Computed values

crystal; space group; observed; method; result
orpiment (As2S3); P2_1/c, #14; As2S3 (amorphous): longitudinal speed of sound 2.6 km/s (298 K), transverse speed of sound 1.49 km/s (290 K), Debye temperature 165 K (low-temperature limit); r2SCAN+D4; "longitudinal sound velocity 3.25 km/s; vT 1.93 km/s; Debye temperature 200 K"
TmNi2B2C; I4/mmm; -; PBEsol; cell volume per atom 10 Å³ per atom
Cu2ZnSnS4; I-4, #82; formation enthalpy -468 kJ/mol (at 298 K, by reaction calorimetry from simple sulphides); vdW-DF-cx; formation energy from the elements -0.5 eV/atom
NaYTe4O10; P42/nbc; volume 16.82 Å³/atom (298 K, diffraction); r2SCANh; cell volume per atom 17 Å³ per atom